First-principles data

We ran optB86b-vdW on Y₂NBi (No. 129) and found that its volume is 23.1 Å³/atom.
We ran HSE06 on CaMgS₂ (No. 123) (+1.2% equibiaxial strain in (001)) and found that its volume is 20.9 Å³/atom.
When zinc blende ZnS (No. 216) (+0.8% equibiaxial strain in (110)) is calculated with r2SCAN, the volume is 19.8 Å³/atom. When unstrained ZnS (F-43m) is measured, the volume is 20.51 Å³/atom (diffraction).
When Nb₃CN₂ (No. 38) is calculated with HISS, the volume is 11.4 Å³/atom.
When ZnGePAs (No. 160) is calculated with r2SCAN, the volume is 21.4 Å³/atom.
When Mg2Pb3S4Se (R3m) is calculated with PBEsol, the volume is 29.3 Å³/atom.
When Ti₂CGe (No. 160) is calculated with PBEsol, the volume is 13.0 Å³/atom.
When PdAgC₄N₄ (No. 63) is calculated with r2SCAN+rVV10, the volume is 17.3 Å³/atom.
We ran PET-MAD-S 1.6 (machine-learned potential) on antiperovskite Mg₃NBi and found that its volume is 17.0 Å³/atom.
We ran optB88-vdW on HfNbGe₂ (No. 166) and found that its volume is 19.2 Å³/atom.
When Ti2TaBi (P4/mmm) is calculated with TM, the volume is 18.5 Å³/atom.
We ran TM on FeSi (Pm-3m) (at 3 GPa) and found that its volume is 10.1 Å³/atom.